Calculated properties

ZrCoZnIn (space group F-43m) by DFT-PBEsol -> volume 15.8 Å3/atom
Pd₁₀ZnCd (space group C2/m, #12) by DFT-r2SCAN -> volume 15.1 Å3/atom
In₃AlPAs₃ (space group Cm, #8) by optPBE-vdW -> volume 27.5 Å3/atom
MgRu₂Ge₂ (space group I4/mmm, #139) by LAK -> volume 17.6 Å3/atom
AgP₃O₆ (space group P2/m, #10) by DFT-PBEsol -> volume 14.2 Å3/atom
NbNi₄ (space group I4/m, #87) by DFT-r2SCAN -> volume 11.8 Å3/atom
ScGa2Al2N5 (space group R3m) by HSE12 -> volume 11.5 Å3/atom
Ag₂HgSnS₂Te₂ (space group Fmm2, #42) by DFT-r2SCAN -> volume 29.1 Å3/atom
VRuIrGa (space group F-43m) by DFT-r2SCAN -> volume 13.6 Å3/atom
Sn₃GeS₈ (space group P1, #1) by PBEsol+D3(BJ) (remark: doubtful: it relaxed to a cell whose proportions differ from the given one's by over 8%) -> volume 23.6 Å3/atom
Ba₄CuAu (space group P2/m, #10) by DFT-PBEsol -> volume 38.2 Å3/atom
BaYPd₂P₂ (space group P3̄m1, #164) by revTPSS -> volume 21.1 Å3/atom
PtMn (space group P4/mmm) by MACE-MPA-0 (machine-learned potential) -> volume 15.0 Å3/atom; vs lab value: volume = 13.79 Å³/atom (diffraction)
CsNaSn₂O₃ (space group C2, #5) by DFT-PBEsol -> volume 23.9 Å3/atom
CaScCu2Pb2 (space group P-3m1) by MACE-MPA-0 (machine-learned potential) -> volume 22.4 Å3/atom
BaCu (space group P6₃/mmc, #194) by DFT-PBEsol -> volume 33.5 Å3/atom
antifluorite Mg₂Si by DFT (LDA) -> volume 20.4 Å3/atom; vs lab value: volume = 21.22 Å³/atom (diffraction)
Na₂AgBr₃ (space group I4/mmm, #139) by AM05 -> volume 25.8 Å3/atom
YAgS₂ (space group P3m1, #156) by DFT-r2SCAN -> volume 23.4 Å3/atom
GaAlP2 (space group P-4m2), -1.5% uniaxial strain along [100] by DFT-PBEsol -> volume 20.1 Å3/atom
GeSi₇ (space group I4̄2m, #121), ε_biax = +3% in the (001) plane by DFT-PBEsol -> volume 21.0 Å3/atom
RbTcF₆ (space group Fm3̄m, #225), ε_biax = +3% in the (110) plane by DFT-r2SCAN -> volume 26.3 Å3/atom
SnZnSe₂ (space group Pmmn, #59) by optPBE-vdW -> volume 27.7 Å3/atom
GaAl₃As₂Sb₂ (space group P3m1, #156) by DFT-PBEsol -> volume 25.9 Å3/atom